Calculated properties

Formula  Space group  Case  Theory  Remark  Result  measured
MgGeO3 (magnesium metagermanate)  C2/m  -  PBEsol  -  theoretical min. direct gap 2.647 eV  MgGeO3 (Pbca): optical gap = 5.68 eV (polycrystal, 295 K, diffuse reflectance)
AlTaO4 (aluminum orthotantalate)  Pbcn  -  HSE06  -  theoretical E_gap 5.01 eV  -
Bi2SSeTe  -  sheet  HSE03  doubtful  conduction band minimum below the vacuum level 5.04 eV  -
ordered Si0.5Ge0.5  P-3m1  -  PBE  -  volume per atom 22.1 Å3/atom  -
Fe4STe3  Pmm2  -  PBEsol  -  volume per atom 20.1 Å3/atom  -
B1 columbium carbide  -  -  PBE  -  lattice parameter a 4.476 Å; crystal density 7.770 g/cc; mean nearest-neighbor separation 2.238 Å; d_min(Nb–first shell) 2.238 Å; distance from Nb to its farthest first-shell neighbor 2.238 Å  a = 4.468 Å (powder, X-ray Rietveld refinement), density = 7.85 g/cm³ (face-centred cubic)
Zn5HgS5Te  P3m1  -  MACE-MPA-0 (machine-learned potential)  without LO-TO splitting  highest Γ-point phonon frequency 314 cm^-1  -
ordered Ga1.5Al0.5O3  Cm  +1.5% shear strain between [100] and [010]  PBEsol  -  theoretical min. direct gap 2.513 eV  Ga1.5Al0.5O3 (alloy, monoclinic beta, C2/m): band gap = 5.15 eV (film, XPS energy loss onset)
SnPtS4  P-3m1  on the lattice of SnPtSe4  HSE03  -  theoretical E_gap 0.90 eV  -
In4Ag  Ccce  -  PBE  -  lowest ω_opt(Γ) (< 0 if imaginary) 23.63 cm^-1  -
GeSi2N4  P21/m  +1.6% biaxial strain in the (001) plane, other dimensions held  mBJ  -  theoretical min. direct gap 4.549 eV  -
Heusler InAu2Y  Fm-3m  -  AM05  -  volume per atom 20.4 Å3/atom  volume = 20.58 Å³/atom (diffraction)
WS2  P63/mmc  -  SevenNet-l3i5+D3(BJ) (machine-learned potential)  -  bulk elastic modulus 57 GPa  bulk modulus = 61 GPa
Au3Co2  R-3m  on the lattice of Co2Cu3  PBEsol  -  density of states within about 0.2 eV of the Fermi energy 0.894 states/eV per atom; spin polarisation near the Fermi level -68.82 %; highest spin magnetic moment among all atomic sites 1.518 μB  -
Co7Cu  P4/mmm  -  PBEsol  doubtful  net spin moment 1.41 μB/atom  -
ordered Sn0.5Ge0.5TiO4  P3  at 1.5 GPa  LDA  -  conduction-band effective mass 2.90 m0  -
PbLi2GeS4  I-4  -2% biaxial strain in the (001) plane  PBE+D3(BJ)  -  theoretical min. direct gap 1.588 eV  -
wurtzite gallium monoarsenide  P63mc  -  HSE06  -  theoretical E_gap 1.14 eV  GaAs (ZnS type, F-43m): band gap = 1.35 eV (298 K)
B1 indium mononitride  -  -  LDA  -  bulk elastic modulus 188 GPa  bulk modulus = 163 GPa (rock-salt, high-pressure phase, zero-pressure value, energy-dispersive XRD)
Al3Rh  Pm-3m  -  WC  without LO-TO splitting  highest Γ-point phonon frequency 364 cm^-1  -
NbTaTiLaO8  P2  -  PBEsol  -  density of states within about 0.4 eV of the Fermi energy 0.362 states/eV per atom; spin polarisation near the Fermi level 62.27 %; highest spin magnetic moment among all atomic sites 0.627 μB  -
SnBiSbS4  I-4m2  -  PBE  -  theoretical E_gap 0.00 eV  -
Mo2WSi6  C222  -3% uniaxial strain along [010]  PET-OMAD-S (machine-learned potential)  without LO-TO splitting  highest Γ-point phonon frequency 423 cm^-1  -
Ge  P43212  -  LDA  -  Voigt–Reuss–Hill shear modulus 52.94 GPa; E_VRH 125.0 GPa; stiffness matrix element C11 166.8 GPa; stiffness matrix element C12 22.69 GPa; stiffness matrix element C13 31.87 GPa  Ge (Fd-3m): shear modulus = 54.5 GPa (isotropic aggregate from single-crystal elastic constants), Young's modulus = 131.1 GPa (298 K)
ordered MgS0.5Se0.5  P3m1  -  PBE  -  static relative permittivity 7.1  -
LuTaO4  P-4m2  -  r2SCAN  doubtful: it includes the strain energy of another functional's geometry  ΔH_f -3.44 eV atom⁻¹  -
ordered W0.5Mo0.5Se2  -  2D sheet, -1% biaxial strain in its plane  SCAN  -  theoretical E_gap 1.61 eV  -
ordered MgBr0.5Cl1.5  C2/m  -  PBE+D3(BJ)  -  ΔH_f -1.93 eV atom⁻¹  -
VRbO2  P4/mmm  -  SCAN  -  density of states within about 0.2 eV of the Fermi energy 0.740 states/eV per atom; mean Fermi velocity ⟨v_F⟩ 1.894 10⁵ m/s; spin polarisation near the Fermi level 100 %; highest spin magnetic moment among all atomic sites 2.499 μB  -
ordered Sc0.5Al0.5N  P4/mmm  -  PBE  -  ΔH_f -1.41 eV atom⁻¹  -
TiO2  P3221  on the lattice of GeO2  GLLB-SC  -  theoretical min. direct gap 6.108 eV  unstrained TiO2 (anatase, I41/amd): smallest direct gap = 3.5 eV
ordered Sc0.6In0.4N  R-3m  -1% uniaxial strain along [0001]  PBEsol  -  harmonic mean of the directional hole effective masses 0.394 m0; energy relative to the unstrained structure 1.350 meV atom⁻¹; tension-positive uniaxial stress -3.464 GPa  -